DFT results

With r2SCAN meta-GGA, we obtain for ordered Sn0.5Si0.5O2 (No. 65) (keeping the SnGeO4 lattice) a mean distance to the nearest neighbour of 1.890 Å and a mean distance from the Si site to its 6 nearest neighbours of 1.880 Å. Calculations on ordered Cd0.875Zn0.125S0.5Te0.5 (No. 160) with PET-OMat-S (machine-learned potential) yield a lowest optical phonon at the zone centre (negative if imaginary) of 15.39 cm⁻¹. With HSE06@PBE, we obtain for Mg5ZnO6 (No. 157) (+3% (10-10) biaxial strain) a computed smallest direct gap of 4.556 eV. Calculations on NaZn13 (No. 226) with DFT (PBEsol) yield a lattice constant a of 12.04 Å, a density of 6.645 g/cm³ and a mean distance to the nearest neighbour of 2.595 Å. When NaZn13 (Fm-3c) is measured, a = 12.295 Å (cubic). Calculations on PbSi3C4 (No. 160) with SevenNet-0 (machine-learned potential) (remark: without LO-TO splitting) yield a top optical phonon of 965 cm⁻¹. Calculations on α-Sn (Fd-3m) with revTPSS yield a Vickers hardness (empirical estimate) of 3.049 GPa, a longitudinal speed of sound in a polycrystal of 3.507 km/s, a transverse speed of sound in a polycrystal of 1.895 km/s and an elastic Debye temperature of 192.4 K. Measurements on Sn (Fd-3m) find a Debye temperature of 210 K (gray). Measurements on Sn (I41/amd) find a longitudinal speed of sound of 3.3 km/s (isotropic) and a transverse speed of sound of 1594 m/s (293 K). Measurements on Sn (body-centred tetragonal, I41/amd) find a Vickers hardness of 5.2 kgf/mm². With r2SCAN meta-GGA, we obtain for strontium aluminum tantalate (No. 123) (P = 6 GPa) a volume of 12 Å³ per atom. With LAK, we obtain for RuCuAl4 (No. 65) a density of states within about 0.2 eV of the Fermi level of 0.288 states/eV per atom. Calculations on H4FePtO4 (P2/m) with rVV10 yield a net moment of 0.2 μB per atom. With DFT (PBE), we obtain for GeSi5 (No. 156) (-1% (0001) biaxial strain) a mean electron mass of 0.30 electron masses. Calculations on Bi3Sb (No. 8) with rSCAN (remark: doubtful) yield a density of states within about 0.2 eV of the Fermi level of 0.064 states/eV per atom. Calculations on wurtzite gallium(III) antimonide with SCAN yield a volume of 29 Å³ per atom. Calculations on NbWAl10 (No. 148) (under uniaxial strain of +1% in the [0001] direction) with rSCAN yield a computed band gap of 0.0 eV. With SevenNet-l3i5+D3(BJ) (machine-learned potential), we obtain for ordered InTe0.25Se0.5S0.25 (No. 156) a volume of 30 Å³ per atom. With DFT (PBE), we obtain for MgVPCl (No. 123) (-2.25% (001) biaxial strain, out-of-plane dimension fixed) a net moment of 0.0 μB per atom. Calculations on Gd2Ni17Si9 (No. 69) with PBE+U yield a largest spin moment on one atom of 6.890 μB. With revPBE, we obtain for a nanosheet of ordered TiS1.5Se0.5 (uniaxial ε = +2% along the shortest lattice translation) a computed band gap of 0.5 eV. Calculations on dicopper telluride (No. 141) with PET-OMAD-S (machine-learned potential) yield an energy relative to the Fm-3m structure of 75.52 meV/atom. Calculations on L21 MnFe2Al (under uniaxial strain of +0.8% in the [110] direction) with CHGNet 0.3.0 (machine-learned potential) (remark: not the ground state) yield a volume of 11 Å³ per atom. Calculations on HfMoN2 (No. 187) with PET-OMat-S (machine-learned potential) yield a bulk modulus of 286 GPa. Calculations on MnFeCo (No. 107) with DFT (PBEsol) yield a volume of 11 Å³ per atom. With PET-OMat-S (machine-learned potential), we obtain for TlGaTe2 (P4/mmm) a volume of 31 Å³ per atom. When TlGaTe2 (I4/mcm) is measured, the volume is 30.48 Å³/atom (diffraction). With DFT (PBEsol), we obtain for SnSi5Ge6 (No. 25) (under uniaxial strain of +1.5% in the [010] direction) a volume of 23 Å³ per atom. Calculations on Fe3CoB4 (No. 6) (under uniaxial strain of +2% in the [001] direction) with PET-OMat-S (machine-learned potential) yield an energy relative to the unstrained cell of 2.369 meV/atom and a uniaxial stress, positive in tension of 4.819 GPa. Calculations on Fe2RuPd (No. 47) with DFT (PBE) yield a computed band gap of 0.0 eV. Calculations on Mg4H7F (No. 38) with rSCAN yield a computed band gap of 4.5 eV. Calculations on ordered PbS0.5Se0.5 (No. 123) (+2.4% (110) biaxial strain) with PBEsol+SOC yield an energy relative to the unstrained cell of 13.57 meV/atom and a mean in-plane stress, positive in tension of 3.184 GPa. With DFT-LDA, we obtain for PbSn4S5 (No. 139) (under uniaxial strain of -1% in the [110] direction) a volume of 24 Å³ per atom. With Stillinger-Weber (force field), we obtain for ordered Cd0.5Zn0.5Se (No. 156) (under uniaxial strain of -3% in the [1-100] direction) a volume of 25 Å³ per atom. Calculations on SrNi2Ge2 (I4/mmm) with DFT (PBE) yield a density of states within about 0.2 eV of the Fermi level of 0.627 states/eV per atom. Calculations on Sr2FeOsO6 (No. 123) with DFT-LDA yield a computed band gap of 0.0 eV. With r2SCAN meta-GGA, we obtain for RuSn2 (No. 140) an energy of formation of -0.1 eV per atom.